Task: estimate the r²SCAN result for Hf₄Zr₆Ga₃Sb₃ [P-62m, hexagonal].
Answer: bulk modulus 121 GPa

Q: What does r2SCAN+rVV10 give for BaGa₂SiS₆ [P1, triclinic]?
A: The bulk modulus is 41 GPa.

Task: estimate the r²SCAN result for Co₂Al₉ [P2₁/c, monoclinic].
Answer: bulk modulus 116 GPa

Task: estimate the r²SCAN result for Mo₅Be₂B₄ [Cmmm, orthorhombic].
Answer: bulk modulus 289 GPa

Experiment gives ScAl3 (L12 ordered cubic, Pm-3m) a bulk modulus of 91.5 GPa (298 K).
Q: What does r²SCAN give for ScAl3 [R-3m]?
A: The bulk modulus is 91 GPa.

Q: What does r²SCAN give for Ti3H2 [Immm]?
A: The bulk modulus is 126 GPa.

Q: What does r2SCAN+U give for bilayer calcium ruthenate [Cmc2₁, orthorhombic]?
A: The bulk modulus is 154 GPa.

Task: estimate the r2SCAN+rVV10 result for Ag₂HgSiTe₄ [I-4, tetragonal].
Answer: bulk modulus 47 GPa

As measured, CaMnO3 (orthorhombic perovskite, Pnma) has a bulk modulus of 195 GPa (300 K, synchrotron powder XRD in diamond anvil cell).
Task: estimate the r²SCAN result for CaMnO3 [R-3].
Answer: bulk modulus 153 GPa

Task: estimate the r²SCAN result for CuCdAsO₄ [Cmcm, orthorhombic].
Answer: bulk modulus 119 GPa

Task: estimate the r2SCAN+rVV10 result for K2ZrTe3 [P21/c].
Answer: bulk modulus 18 GPa

Q: What does r²SCAN give for Pd₁₃Sn₉ [P3₁21, trigonal]?
A: The bulk modulus is 132 GPa.

Q: What does r2SCAN+rVV10 give for chalcopyrite lithium aluminum telluride?
A: The bulk modulus is 32 GPa.

Q: What does r²SCAN give for Pr₂NbO₄(AsO₄) [I-4m2, tetragonal]?
A: The bulk modulus is 123 GPa.

Q: What does r²SCAN give for LiTi₂Ir₃ [P-3m1, trigonal]?
A: The bulk modulus is 223 GPa.

Task: estimate the r²SCAN result for Rb₃(O₂)₂F [Immm, orthorhombic].
Answer: bulk modulus 24 GPa